Simulation summary

Calculations on Hf1 Li2 S3 (space group No. 164) with r2SCAN+rVV10 yield a total magnetic moment per atom of 0.00 μB/atom.

With DFT (PBE), we obtain for Ir7 Sc4 Si6 (space group No. 229) (compare: elements) a V_atom (PBE) of 15.40 Å^3/atom and a PBE formation energy of -1.047 eV atom⁻¹.

Calculations on Co3 Fe8 O16 Zn1 (space group No. 1) with r2SCAN+U yield a total magnetic moment per atom of 0.46 μB/atom.

Calculations on Au1 La1 Sn1 (space group No. 216) with r2SCAN meta-GGA yield a volume of 28.2 Å^3/atom.

Calculations on La2 Mn1 O2 Se2 (space group No. 72) with r2SCAN meta-GGA yield a total magnetic moment per atom of 0.00 μB/atom.

With r2SCAN meta-GGA, we obtain for Al3 Cd1 La2 (space group No. 194) a ρ of 5.63 g/cm^3, an energy relative to the most stable decomposition products of 29 meV atom⁻¹, a cohesive energy of 3.77 eV atom⁻¹ and a total DOS at the Fermi energy of 0.38 per eV per atom.

With DFT (PBE), we obtain for Cr2SiO4 (chromous orthosilicate) (space group No. 70) a volume of 11.3 Å^3/atom. As measured, it has a volume of 10.89 Å³/atom (diffraction).

With r2SCAN meta-GGA, we obtain for Ba1 Ca1 Zn2 (space group No. 59) a volume of 32.5 Å^3/atom.

Calculations on Ag2 Hf1 Se4 Tl2 (space group No. 21) with HSE06 hybrid DFT yield a computed band gap of 2.03 eV.

With r2SCAN meta-GGA, we obtain for orthorhombic PrNiO3 a formation energy of -2.43 eV atom⁻¹.

With r2SCAN meta-GGA, we obtain for CdAl2Se4 (cadmium aluminum selenide) (space group No. 227) a bulk modulus of 71 GPa. Measurements on CdAl2Se4 (defect chalcopyrite, I-4) find a bulk modulus of 52.1 GPa (second-order Birch-Murnaghan fit, high-pressure X-ray diffraction).

With DD-r2SCANH with spin-orbit coupling, we obtain for AgVCl6 (space group R-3) a computed band gap of 1.01 eV.